Calculated properties

When cubic MgRhNiIn in #216 is calculated with HSE06, the computed band gap is 0.00 eV.
We ran PBEsol on Nb2Zn in I4/mcm and found that its formation enthalpy is 0.02 eV atom⁻¹.
When monoclinic KLiSnS$_{2}$ in #12 is calculated with r2SCAN, the electron effective mass is 0.34 m_e.
We ran HSE06 on orthorhombic CuAg$_{2}$SbTe$_{4}$ in #65 and found that its electronic DOS in a window of about ±0.4 eV centered on the Fermi energy is 0.394 states/eV per atom and its Γ-point frequency of the computational cell's topmost phonon branch is 141.4 cm-1.
When Pt3B in P6322 is calculated with SCAN, the formation enthalpy is -0.18 eV atom⁻¹.
When rhombohedral ZnInPTe in #160 is calculated with PBEsol, the volume per atom is 26.6 Å3/atom.
We ran HSE06 on tetragonal SrCu$_{2}$Te$_{2}$ in #139 (uniaxial [100] strain of -2.4%) (remark: without LO-TO splitting) and found that its top zone-centre optical mode is 140 cm-1.
We ran SevenNet-0 (machine-learned potential) on tetragonal HfPdZn$_{2}$ in #123 (remark: without LO-TO splitting) and found that its top zone-centre optical mode is 161 cm-1.
We ran PBEsol on orthorhombic Pb$_{2}$CdSSe$_{2}$ in #44 (remark: without LO-TO splitting) and found that its top zone-centre optical mode is 189 cm-1.
When monoclinic HfSnGe$_{2}$O$_{8}$ in #8 is calculated with HSE03, the Θ$_{D}$ (elastic) is 476.6 K.
When tetragonal Zn$_{2}$GeTe$_{4}$ in #82 is calculated with PBEsol, the formation enthalpy is -0.22 eV atom⁻¹.
When Hf5Hg in P4/mmm is calculated with LDA, the electronic DOS in a window of about ±0.2 eV centered on the Fermi energy is 1.107 states/eV per atom.
When Bi4P2S3 in P-3m1 (on the lattice of Bi4As2S3) is calculated with sX-LDA, the computed smallest direct gap is 0.833 eV.
When rhombohedral LuZnPO in #166 is calculated with r2SCAN, the directionally averaged hole effective mass (harmonic mean) is 0.360 m_e.
We ran HSE06 on rhombohedral Pt$_{3}$In$_{4}$ in #166 (remark: doubtful: it includes the strain energy of another functional's geometry) and found that its formation enthalpy is -0.60 eV atom⁻¹.
When tetragonal InGaB$_{2}$N$_{4}$ in #121 ((110) biaxial strain, ε = +1.6%) is calculated with PET-OMat-S (machine-learned potential), the directionally averaged lattice thermal conductivity κ$_{L}$ at room temperature is 15.74 W/mK and the average lattice thermal conductivity of the isotopically pure crystal at room temperature is 15.92 W/mK.
When trigonal Au$_{2}$In$_{3}$ in #164 is calculated with r2SCAN, the ρλ product along [001] is 11.63 10⁻¹⁶ Ω m².
We ran r2SCAN+D3(BJ) on triclinic CuC$_{2}$N$_{2}$S$_{2}$ in #2 (remark: not the ground state) and found that its volume per atom is 16.8 Å3/atom. Experiment gives it a volume of 17.25 Å³/atom (300 K, diffraction).
When cubic IrRhAl$_{2}$ in #225 is calculated with r2SCAN, the lattice constant a is 5.972 Å, the volumetric mass density is 10.88 g/cm3 and the average nearest-neighbour interatomic distance is 2.586 Å.
We ran PBEsol on MgCd2SnO4 in R3m (on the lattice of MgCd2ZnO4) and found that its computed band gap is 0.00 eV.
We ran HSE06 on tetragonal Si$_{5}$CGe$_{4}$ in #119 (at 12 GPa) and found that its volume per atom is 17.0 Å3/atom.
When cubic In$_{2}$MnZnF$_{6}$ in #225 ((110) biaxial strain, ε = +2%) is calculated with r2SCAN, the volume per atom is 14.8 Å3/atom.
When cubic Ti$_{2}$MoRu in #225 is calculated with r2SCAN, the electronic DOS in a window of about ±0.2 eV centered on the Fermi energy is 0.924 states/eV per atom, the ⟨v$_{F}$⟩ is 4.831 10⁵ m/s, the Voigt–Reuss–Hill shear modulus is 65.72 GPa, the modulus of elasticity (Hill average) is 178.1 GPa, the C$_{11}$ is 340.4 GPa and the C$_{12}$ is 137.5 GPa.
When orthorhombic HfNb$_{3}$CN$_{3}$ in #38 is calculated with HSE06, the electronic DOS in a window of about ±0.2 eV centered on the Fermi energy is 0.230 states/eV per atom.
When tetragonal Na$_{2}$LiInI$_{4}$ in #139 is calculated with HSE06, the computed band gap is 2.22 eV.
We ran SevenNet-l3i5+D3(BJ) (machine-learned potential) on Mg2CdHgTe4 in P3m1 (-1% biaxial strain in the (0001) plane) (remark: without LO-TO splitting) and found that its top zone-centre optical mode is 248 cm-1.
We ran HSE06 on monoclinic Sn$_{3}$Pb$_{3}$S$_{2}$Se$_{4}$ in #5 and found that its computed smallest direct gap is 0.324 eV.
We ran AM05 on trigonal YAu$_{2}$As$_{2}$ in #164 and found that its electronic DOS in a window of about ±0.2 eV centered on the Fermi energy is 0.275 states/eV per atom.
We ran SCAN+rVV10 on tetragonal Ag$_{2}$LaSi$_{2}$ in #123 and found that its electronic DOS in a window of about ±0.2 eV centered on the Fermi energy is 0.395 states/eV per atom.
When tetragonal Lu$_{2}$RhNi in #123 is calculated with HSE06, the bulk modulus B$_{0}$ is 111 GPa.
When SnSi4Ge2C in Pm (-1% biaxial strain in the (001) plane) is calculated with r2SCAN, the electronic DOS in a window of about ±0.2 eV centered on the Fermi energy is 0.111 states/eV per atom, the elastic strain energy is 2.528 meV/atom and the ⟨σ$_{∥}$⟩ (tension positive) is -1.999 GPa.
We ran EAM (force field) on tetragonal ZrAg$_{5}$ in #123 and found that its C$_{44}$ is 51.74 GPa, its Poisson's ratio (Hill) is 0.381, its longitudinal acoustic velocity (polycrystalline average) is 3.729 km s⁻¹, its v$_{t}$ (polycrystal) is 1.636 km s⁻¹ and its Θ$_{D}$ (elastic) is 209.1 K.